DFT results

crystal & symmetry & case & method & remark & net spin moment [μ_B/atom] & experiment \\
\hline
FeCoPtNi & Pmmm & - & WC & - & 1.38 & Fe0.25Co0.25Ni0.25Pt0.25 (alloy, Fm-3m): saturation moment per atom 1.464 μB (magnetization isotherm at 50 K) \\
Ir3MnN & Pm-3m & - & DFT-PBE & not the ground state & 0.95 & - \\
TaRuO$_{4}$ & P2$_{1}$/c & - & revPBE & - & 0.16 & - \\
vanadium disulfide & - & 2D slab & DFT-r2SCAN & - & 0.33 & - \\
MnFeGe$_{2}$ & P6/mmm & under biaxial strain of +1% in the (0001) plane & DFT-PBE & - & 0.74 & - \\
spinel nickel germanate & - & under biaxial strain of +1.5% in the (001) plane & DFT-r2SCAN & - & 0.57 & - \\
MnPtAgPb & P4/nmm & - & DFT-PBEsol & - & 1.04 & - \\
InCrO$_{3}$ & Pna2$_{1}$ & ferromagnetic & DFT-PBE & - & 0.60 & - \\
Fe$_{3}$Rh$_{4}$In & Pmmm & - & DFT-r2SCAN & - & 1.66 & - \\
VCuI$_{2}$F & P2/m & at the lattice parameters of VCuBr$_{2}$F & DFT (LDA) & - & 0.58 & - \\
BaNi$_{2}$Cr$_{2}$O$_{8}$ & P1 & - & DFT-r2SCAN & - & 0.46 & - \\
Ta$_{2}$CoB$_{2}$ & P4/mbm & - & DFT-PBE & - & 0.00 & - \\